Computed values

Ga2SeS [R3m, #160] | HSE06@PBE | theoretical minimum direct energy gap 1.862 eV
BaO10 [P4/mcc, #124] | MACE-MPA-0 (machine-learned potential) (remark: doubtful: it includes the strain energy of another functional's geometry) | formation energy -0.60 eV atom⁻¹
ZrTiSi2 [P2_1/m, #11] | DFT (PBEsol) | formation energy -0.90 eV atom⁻¹
CdZnTe2 [R3m, #160] | PET-MAD-S 1.6 (machine-learned potential) | cell volume per atom 31.8 Å3/atom
ZrNCl (zirconium chloronitride), Br_Cl defect in a sheet, 1 of 8 replaced | MACE-MPA-0 (machine-learned potential) | energy of substitution 0.37 eV
Mg3AsP [Cmme, #67] | DFT (PBEsol) | v_t (polycrystal) 3.686 km s⁻¹ | θ_D from elastic constants 431.7 K
B3P2Sb [P3m1, #156] | DFT (PBE) | lattice constant a 3.394 Å | c 8.352 Å
BaHgPb [C2/m, #12], (001) surface plane, 12.2-Å-thick slab | PET-OMAD-S (machine-learned potential) | surface energy per unit area 0.38 J/m²
CaMgSe2 [P4/mmm, #123] | r2SCAN meta-GGA | B_0 58 GPa
diamond-cubic Ge [Fd-3m] | DFT (PBE) | cell volume per atom 23.9 Å3/atom [lab value: volume = 22.64 Å³/atom (298 K, diffraction)]
InGa4P5 [R3m, #160], (11-20) surface plane, 5.9-Å-thick slab | DFT (PBEsol) | surface energy per unit area 0.85 J/m²
CdZnSe2 [R3m, #160], (11-20) surface plane, 10.3-Å-thick slab | HSE06@PBE | theoretical minimum direct energy gap 2.339 eV [lab value: bulk CdZnSe2 (alloy, F-43m): band gap = 2.1 eV (experimental value quoted from Adachi's 2009 compilation)]
MgZnHF3 [Cmcm, #63], (110) surface plane, 13.5-Å-thick slab | DFT (PBEsol) | IP 7.76 eV
CoCu [R-3m], (11-20) surface, 5.0 Å film | DFT (PBE) | work function Φ 4.41 eV
ZB gallium monoarsenide | r2SCAN meta-GGA | theoretical electronic band gap 0.68 eV [lab value: band gap = 1.5 eV (300 K)]
Cd2ZnS2Se [Imm2], (010) surface, 6.1 Å film | SCAN (remark: doubtful: it includes the strain energy of another functional's geometry) | surface energy per unit area 0.52 J/m²